Calculated properties

half-Heusler ThPtSn
functional: SevenNet-l3i5 (machine-learned potential)
remark: without LO-TO splitting
highest phonon wavenumber at q = 0 (without LO–TO splitting): 138 1/cm

PbGeSTe (Pmm2, no. 25), lattice fixed to that of PbSnSTe
functional: PET-OMAD-S (machine-learned potential)
remark: without LO-TO splitting
highest phonon wavenumber at q = 0 (without LO–TO splitting): 162 1/cm

Al2AsP (P-4m2, no. 115), lattice fixed to that of Ga2AsP
functional: GFN1-xTB (tight binding)
remark: without LO-TO splitting
highest phonon wavenumber at q = 0 (without LO–TO splitting): 333 1/cm

dicopper oxide (Pn-3m, no. 224), +2.4% isotropic strain within the (001) plane
functional: GGA-PBEsol
remark: without LO-TO splitting
highest phonon wavenumber at q = 0 (without LO–TO splitting): 661 1/cm
experiment: unstrained Cu2O (cuprite, Pn-3m): highest zone-centre phonon = 605 cm⁻¹ (single crystal, infrared reflectance with Kramers-Kronig transformation)

FeCo2Pt (P2/m, no. 10)
functional: SevenNet-l3i5 (machine-learned potential)
remark: without LO-TO splitting
highest phonon wavenumber at q = 0 (without LO–TO splitting): 254 1/cm

wurtzite boron nitride, uniaxial strain ∥ [0001]: -3%
functional: PBEsol+D3(BJ)
remark: without LO-TO splitting
highest phonon wavenumber at q = 0 (without LO–TO splitting): 1156 1/cm
experiment: unstrained BN (hexagonal, AA' stacking, P63/mmc): highest zone-centre phonon = 1366 cm⁻¹ (Raman spectroscopy)

NbW (Cmmm), at 6 GPa
functional: GGA-PBE
remark: without LO-TO splitting
highest phonon wavenumber at q = 0 (without LO–TO splitting): 238 1/cm

CSi3 (P-4m2, no. 115), at a pressure of 3 GPa
functional: GGA-PBE
remark: without LO-TO splitting
highest phonon wavenumber at q = 0 (without LO–TO splitting): 628 1/cm

HgZnTe2 (P-4m2, no. 115), uniaxial strain ∥ [001]: -4.5%
functional: PET-OMat-S (machine-learned potential)
remark: without LO-TO splitting
highest phonon wavenumber at q = 0 (without LO–TO splitting): 159 1/cm

BeCd3Se2Te2 (P3m1, no. 156)
functional: SevenNet-0 (machine-learned potential)
remark: without LO-TO splitting
highest phonon wavenumber at q = 0 (without LO–TO splitting): 458 1/cm

Mg2CoAg (P4/mmm, no. 123)
functional: PET-OMat-S (machine-learned potential)
remark: without LO-TO splitting
highest phonon wavenumber at q = 0 (without LO–TO splitting): 309 1/cm

AuO2 (Fm-3m)
functional: MACE-MPA-0 (machine-learned potential)
remark: without LO-TO splitting
highest phonon wavenumber at q = 0 (without LO–TO splitting): 389 1/cm

GeSi5 (P3m1, no. 156), at a pressure of 3 GPa
functional: GFN1-xTB (tight binding)
remark: without LO-TO splitting
highest phonon wavenumber at q = 0 (without LO–TO splitting): 469 1/cm

Ga3AlAs4 (P-4m2, no. 115), under biaxial strain of +2% in the (001) plane, other dimensions fixed
functional: GGA-PBEsol
remark: without LO-TO splitting
highest phonon wavenumber at q = 0 (without LO–TO splitting): 358 1/cm

LiH2OCl (Cmcm, no. 63), -0.75% isotropic strain within the (100) plane
functional: GGA-PBE
remark: without LO-TO splitting
highest phonon wavenumber at q = 0 (without LO–TO splitting): 3374 1/cm

SiGe (P1, no. 1), at a pressure of 5 GPa
functional: SevenNet-0 (machine-learned potential)
remark: doubtful; without LO-TO splitting
highest phonon wavenumber at q = 0 (without LO–TO splitting): 388 1/cm
experiment: Si0.5Ge0.5 (diamond-type random alloy, Fd-3m): highest zone-centre phonon = 490 cm⁻¹ (film, 300 K, Raman scattering)